Computed values

According to PET-OMAD-S (machine-learned potential), CuPt-ordered Ga₀.₅Al₀.₅As [#160] has a mean atomic volume of 22.8 A^3/atom.
According to PET-MAD-S 1.6 (machine-learned potential), Ga₃AlN₃P [#8] (under uniaxial strain of -1% in the [001] direction) has a mean atomic volume of 13.1 A^3/atom.
At the rev-vdW-DF2 level, CuO [#129] shows a mean atomic volume of 11.8 A^3/atom. Measurements on CuO (C2/c) find a volume of 10.13 Å³/atom (diffraction).
According to SevenNet-0 (machine-learned potential), TaWCr₂P₄ [#38] (9 GPa) (remark: doubtful: it relaxed to a cell whose proportions differ from the given one's by over 8%) has a mean atomic volume of 13.1 A^3/atom.
According to PET-OMat-S+D3(BJ) (machine-learned potential), W3MoSe4Te4 [Pmm2] (+3% biaxial strain in the (010) plane) has a mean atomic volume of 23.4 A^3/atom.
According to GFN1-xTB (tight binding), diamond (C) ((001) plane strained biaxially by -1.5%) has a mean atomic volume of 5.4 A^3/atom. Measurements on unstrained C (Fd-3m) find a volume of 5.67 Å³/atom (diffraction).
According to PET-OMAD-S (machine-learned potential), TaVNb₂S₁₀ [#8] has a mean atomic volume of 23.0 A^3/atom.
According to SevenNet-l3i5 (machine-learned potential), Co₃Ni₂Si₁₀ [#71] ((100) plane strained biaxially by -1%) has a mean atomic volume of 12.8 A^3/atom.
According to PBE, PbCdTe₂ [#140] (3 GPa) has a mean atomic volume of 28.6 A^3/atom.
According to PET-OMAD-S+D3(BJ) (machine-learned potential), MoSSe [#164] (ordered P3̄m1 structure with 10% unlike-atom pairs) has a mean atomic volume of 17.5 A^3/atom.
At the CHGNet 0.3.0 (machine-learned potential) level, K₃NaCr₂O₈ [#164] ((101̄0) plane strained biaxially by +2%) shows a mean atomic volume of 17.5 A^3/atom. In experiments on unstrained K3NaCr2O8 (P-3m1), the volume is 15.97 Å³/atom (diffraction).
According to PBEsol, Rh [Fm-3m] has a mean atomic volume of 13.6 A^3/atom. Experimentally, it has a volume of 13.75 Å³/atom (diffraction).
At the PW91 level, TaSbO₅ [#107] shows a mean atomic volume of 19.1 A^3/atom.
At the MACE-MPA-0 (machine-learned potential) level, ordered Hf₀.₂₅Zr₀.₇₅S₂ [#65] (remark: doubtful: it relaxed to a cell whose proportions differ from the given one's by over 8%) shows a mean atomic volume of 20.4 A^3/atom.
According to LDA, YSc₂In₂N₅ [#44] ((001) plane strained biaxially by +2%) has a mean atomic volume of 12.4 A^3/atom.
According to PET-OMat-S (machine-learned potential), β-CoAl has a mean atomic volume of 11.6 A^3/atom.
According to PET-MAD-S 1.6 (machine-learned potential), Mg₂Cd₄BeSe₇ [#160] has a mean atomic volume of 26.4 A^3/atom.
At the r2SCAN level, Al₄PAs₂Sb [#121] shows a mean atomic volume of 23.8 A^3/atom.
At the MACE-MPA-0 (machine-learned potential) level, ordered Sn₀.₃₇₅Si₀.₁₂₅Ge₀.₅ [#8] ((001) plane strained biaxially by +1%) shows a mean atomic volume of 27.7 A^3/atom.
At the EAM (force field) level, Ta4NiAl11 [C222] (-1% biaxial strain in the (001) plane) (remark: doubtful: it relaxed to a cell whose proportions differ from the given one's by over 8%) shows a mean atomic volume of 17.3 A^3/atom.
According to PBEsol, BaPbHf₂O₆ [#123] ((001) plane strained biaxially by -1.6%) has a mean atomic volume of 13.7 A^3/atom.
According to EAM (force field), CoFe [#187] has a mean atomic volume of 11.3 A^3/atom. When CoFe (Pm-3m) is measured, the volume is 11.66 Å³/atom (diffraction).
According to MACE-MPA-0 (machine-learned potential), WMo₆ [#148] has a mean atomic volume of 15.7 A^3/atom.
At the rev-vdW-DF2 level, WMo2VS8 [Pmm2] shows a mean atomic volume of 17.6 A^3/atom.
At the r2SCAN level, HfTi₆N₇ [#12] (under uniaxial strain of -1.6% in the [001] direction) shows a mean atomic volume of 9.8 A^3/atom.
According to PET-OMAD-S (machine-learned potential), AgY₂Ge₂ [#127] ((100) plane strained biaxially by +2%) has a mean atomic volume of 21.3 A^3/atom.
At the PBEsol level, SnSi₅Ge₆ [#156] ((0001) plane strained biaxially by +3%) shows a mean atomic volume of 23.5 A^3/atom.
At the Tersoff (force field) level, SC16 GaAs ((111) plane strained biaxially by +1.5%) shows a mean atomic volume of 20.9 A^3/atom. Experiment gives unstrained GaAs (F-43m) a volume of 22.59 Å³/atom (diffraction).
At the PBE+D3(BJ) level, Cu6STe5 [Pmm2] (+0.5% biaxial strain in the (001) plane) shows a mean atomic volume of 20.5 A^3/atom.
According to PET-OMat-S (machine-learned potential), NaVOH₃ [#2] (remark: not the ground state) has a mean atomic volume of 10.9 A^3/atom.
According to GFN1-xTB (tight binding), ordered InP₀.₂As₀.₈ [#8] has a mean atomic volume of 27.8 A^3/atom.
According to PBE, ReCrO₄ [#71] has a mean atomic volume of 10.5 A^3/atom. In the lab, ReCrO4 (C2/m) shows a volume of 10.23 Å³/atom (diffraction).